tetragonal Ti4VPd3(110) in P4/mmm (6.1 Å thick) was studied in r²SCAN, where its surface energy γ equals 2.0 J/m². Within r²SCAN, a nitrogen-on-selenium substitution (N_Se) in orthorhombic ScAsSe in Pnma (1/8 substitution) is found to have a lattice constant a of 6.686 Å, a lattice constant b of 3.587 Å, a c-axis lattice parameter of 10.24 Å, an avg. dopant–NN distance (7 neighbors) of 2.664 Å and a ΔV/V (per-atom volumes) of 3.373 %. Within GGA-PBEsol, a zinc-on-cadmium substitution (Zn_Cd) in tetragonal MgCdHg2Se4 in I-42m (1/4 substitution) is found to have an energy of substitution of -0.1 eV. A neutral hydrogen interstitial (H_i) in monoclinic PdAu in C2/m (supercell of 36 atoms) was studied in GGA-PBEsol (remark: doubtful: the average over energy may be far from the value at the Fermi level itself, and can even change the other way), where its density of states N(E) averaged over approximately EF ± 0.4 eV equals 0.866 states/eV per atom. Within HISS, tetragonal WSi in P4/nmm is found to have a density of states N(E) averaged over approximately EF ± 0.2 eV of 0.183 states/eV per atom and a mean magnitude of the group velocity on the Fermi surface of 5.880 10⁵ m/s. A tin-on-bismuth substitution (Sn_Bi) in rhombohedral SrBi2Al2O7 in R32 (1/8 substitution) was studied in DD-RSH-CAM (remark: doubtful), where its calculated widest gap in the density of states around EF equals 3.424 eV. A sheet of Bi2Se2Te in R3m (3 layers) was studied in GW (G0W0@PBEsol), where its calculated VBM–CBM gap equals 0.4 eV. Measurements on bulk Bi2Se2Te (alloy, R-3m) find a band gap of 0.25 eV (ARPES at 10-80 K). Within r²SCAN, an yttrium-on-plutonium substitution (Y_Pu) in trigonal PuH3 in P-3m1 (1/12 substitution) (remark: doubtful: it includes the strain energy of another functional's geometry) is found to have an energy of substitution of -0.3 eV.